## tetragonal CoCuPt2 (P4/mmm)
DFT-r2SCAN results
bulk modulus: 221 GPa

## ZnAl2SnN4 (Pm)
DFT-PBEsol results
bulk modulus: 171 GPa

## rhombohedral BiIrO6Pb2 (R-3)
MACE-MPA-0 (machine-learned potential) results
bulk modulus: 90 GPa

## cubic MgMo3 (Pm-3n), lattice fixed to that of Mo3Zn
PET-OMat-S (machine-learned potential) results
bulk modulus: 216 GPa

## orthorhombic AlNNb3 (Cmcm), lattice fixed to that of Nb3GaN
PET-MAD-S 1.6 (machine-learned potential) results
bulk modulus: 207 GPa

## Ta3SiC (Cmcm)
MACE-MPA-0 (machine-learned potential) results
bulk modulus: 277 GPa

## orthorhombic Ba3Fe2O5 (Immm)
CHGNet 0.3.0 (machine-learned potential) results
bulk modulus: 72 GPa

## trigonal O3Sc2Y (P-3m1)
MACE-MPA-0 (machine-learned potential) results
bulk modulus: 177 GPa

## monoclinic AuBi3O6 (P2/m)
WC results
bulk modulus: 98 GPa

## cubic CoNbTaTi (F-43m)
DFT-PBEsol results
bulk modulus: 189 GPa

## cubic Cu3MnTe4 (P-43m)
DFT-PBEsol results
bulk modulus: 25 GPa

## orthorhombic CdFeZn5 (Ama2)
SevenNet-l3i5 (machine-learned potential) results
bulk modulus: 89 GPa

## tetragonal Cr7Ta (I4/mmm), 6 GPa
DFT-r2SCAN results
bulk modulus: 284 GPa

## tetragonal CGeO4 (I-4)
DFT-PBEsol results
bulk modulus: 61 GPa

## hexagonal dimanganese nitride (P63/mmc)
DFT-PBEsol results
bulk modulus: 353 GPa

## monteponite (cadmium(II) oxide), lattice fixed to that of CaO
rev-vdW-DF2 results
bulk modulus: 110 GPa
measured: CdO (Fm-3m): bulk modulus 147 GPa (powder, high-pressure X-ray diffraction)

## cubic Au3V (Pm-3m)
DFT-PBEsol results
bulk modulus: 162 GPa

## PtAgCuAl (Pmmm)
EAM (force field) results
remark: doubtful: it relaxed to a cell whose proportions differ from the given one's by over 8%
bulk modulus: 142 GPa

## Be3HgTe4 (P-43m)
DFT-HSE06 results
bulk modulus: 55 GPa

## tetragonal Au4Ni3 (I4/mmm)
PET-OMat-S (machine-learned potential) results
bulk modulus: 154 GPa

## trigonal Co6Ge4Ir (P3m1)
DFT-PBEsol results
bulk modulus: 189 GPa

## trigonal Al8As3P4Sb (P3m1)
MACE-MPA-0 (machine-learned potential) results
bulk modulus: 83 GPa

## cubic CuNi3O (Pm-3m)
DFT-PBEsol results
bulk modulus: 201 GPa

## monoclinic AuPd5 (C2/m)
PET-OMat-S (machine-learned potential) results
bulk modulus: 159 GPa

## hexagonal GaMg7 (P-6m2), lattice fixed to that of Mg7Sn
MACE-MPA-0 (machine-learned potential) results
bulk modulus: 30 GPa

## tetragonal MoN4Na2Sn (I-4)
DFT-PBEsol results
bulk modulus: 70 GPa

## cubic palladium diphosphide (Pa-3), lattice fixed to that of NiP2
PET-OMat-S (machine-learned potential) results
bulk modulus: 297 GPa

## tetragonal Co3CuPt4 (P4/mmm)
DFT-r2SCAN results
bulk modulus: 226 GPa

## Zn4GaAlO7 (P63/mmc)
MACE-MPA-0 (machine-learned potential) results
bulk modulus: 154 GPa

## bcc rubidium
DFT-PBEsol results
bulk modulus: 3 GPa
measured: bulk modulus 2.6 GPa (cubic, 298 K)

## trigonal Cd2Se3Zn (P3m1)
MACE-MPA-0 (machine-learned potential) results
bulk modulus: 44 GPa

## rhombohedral Al4NiRh2 (R-3m)
DFT-HSE06 results
bulk modulus: 167 GPa